Compound; Symmetry; System; Method; Remark; Result; expt.
ScCs3Br6; Fm-3m, No. 225; -; PBEsol; doubtful; electron band mass 1.78 m0; -
VNbO5; Cm, No. 8; biaxially strained by +3% in the (001) plane; LAK; -; electron band mass 3.78 m0; -
Ti2W; I4/mmm, No. 139; -; PBEsol; -; "mass per unit volume 9.658 g cm⁻³; average distance from each atom to its closest neighbor 2.688 angstrom; cell parameter a 3.191 angstrom; unit-cell edge length c 9.440 angstrom; average distance from the Ti site to its 8 nearest neighbors 2.787 angstrom"; -
GeSi5N8; R-3m, No. 166; biaxially strained by -3% in the (0001) plane; PBEsol; -; "frequency of the lowest Γ-point optical mode (negative values denote imaginary frequencies) 232.3 cm^-1; average high-frequency dielectric constant 5.402; n∞ (orientational average) 2.324; birefringence (ne − no) 0.080"; -
W2Mo3N5; P-6m2; -0.8% biaxial strain in the (0001) plane; PBEsol; -; mean in-plane stress (negative in compression) -5.497 GPa; -
Ti2SiGe; Pmmm; at 5 GPa; PBE; -; DOS within ~0.2 eV of EF 0.576 states/eV per atom; -
B2 NiMn; Pm-3m, No. 221; -; MEAM (force field); not the ground state; mean atomic volume 11.7 Å³ per atom; volume = 13.23 Å³/atom (diffraction)
Ni5Fe2Co3; P4/mmm, No. 123; -; PBE; -; ΔHf 0.09 eV per atom; -
TiVCN; P4/mmm, No. 123; -; GFN1-xTB (tight binding); without LO-TO splitting; highest-frequency Γ mode without LO–TO splitting 584 cm^-1; -
Al2CuPd; P-3m1, No. 164; -; PBEsol; -; ΔHf -0.32 eV per atom; -
Ti2BiLiO6; R3, No. 146; biaxially strained by +1% in the (0001) plane; PBE; doubtful; electron band mass 1.70 m0; -
TaGaAs2Br2; Pm, No. 6; under 1 GPa; rev-vdW-DF2; -; calculated E_gap 0.29 eV; -
AlB5N6; Amm2, No. 38; -; PET-MAD-S 1.6+D3(BJ) (machine-learned potential); -; mean atomic volume 10.3 Å³ per atom; -
Li6LaYSb4; P2/m; on the lattice of Li6LaYBi4; PBE; -; "average distance from each atom to its closest neighbor 2.900 angstrom; average distance from the Sb site to its 10 nearest neighbors 3.114 angstrom"; -
ZnCdTe2; P3m1, No. 156; biaxially strained by +0.8% in the (0001) plane; HSE06@PBE; -; calculated E_gap 1.65 eV; -
Ni2GeSi; Pmc21; -1.2% biaxial strain in the (001) plane; PBEsol; -; "longest Ge bond length in the first coordination shell 2.412 angstrom; relative change in the (001) interplanar spacing 1.477 %"; -
TiOCl; -; sheet, lattice fixed to that of VOCl; HSEsol; doubtful: this k-mesh is coarse for a metal; work function Φ 5.11 eV; -
VYF7; P2_1/m, No. 11; -; PBE+U; -; ΔHf -3.71 eV per atom; -
AlMn2Nb; Fm-3m, No. 225; -; AM05; -; mean atomic volume 13.0 Å³ per atom; -
SnGeSeTe; Pmc21; -; LDA; doubtful: the gap is so narrow that the bands may be inverted; hole eff. mass (directional harmonic avg.) 0.271 m0; -
AlRuBi2O6; I4/m, No. 87; -; MACE-MPA-0 (machine-learned potential); -; frequency of the lowest Γ-point optical mode (negative values denote imaginary frequencies) -162.3 cm^-1; -
WHfO4; P4/mmm, No. 123; biaxially strained by +1% in the (110) plane; RPBE; -; mean atomic volume 10.8 Å³ per atom; -
SnSi4Ge5; I-4m2, No. 119; -; HSE06; -; calculated E_gap 0.84 eV; -
NiCo4Si10; I4/m, No. 87; biaxially strained by -0.75% in the (001) plane; PBEsol; -; relative change in the (001) interplanar spacing 0.953 %; -
zinc-blende CdS; -; biaxially strained by +1.5% in the (111) plane; PBE; doubtful; εs 10.8; unstrained CdS (wurtzite, P63mc): static permittivity = 9.12 (one of two values listed)
Pt3NbS6Se2; P2/m, No. 10; -; r²SCAN+rVV10; doubtful: it includes the strain energy of another functional's geometry; ΔHf -0.59 eV per atom; -
ZrHfSe4; -; sheet, +2% uniaxial strain along the shortest lattice vector; LDA; -; in-plane lateral strain -0.401 %; -
MoNb2TiC2; Cm, No. 8; -; PBE; -; DOS within ~0.2 eV of EF 0.503 states/eV per atom; -
C40 TaSi2; P6_422, No. 181; -; PBE; -; K0 185 GPa; bulk modulus = 192.5 GPa (295 K, resonant ultrasound spectroscopy)
Na3SI; Pm-3m; started as Pm-3m; PBEsol+D3; -; mean atomic volume 28.6 Å³ per atom; -
CdSn3O4; P4mm; -; PBEsol; -; hole eff. mass (directional harmonic avg.) 0.865 m0; -
cubic perovskite TiCaO3; -; -; r2SCAN; -; calculated lowest direct bandgap 2.781 eV; TiCaO3 (orthorhombic perovskite, Pnma): smallest direct gap = 3.5 eV (Gamma-Gamma, approximate)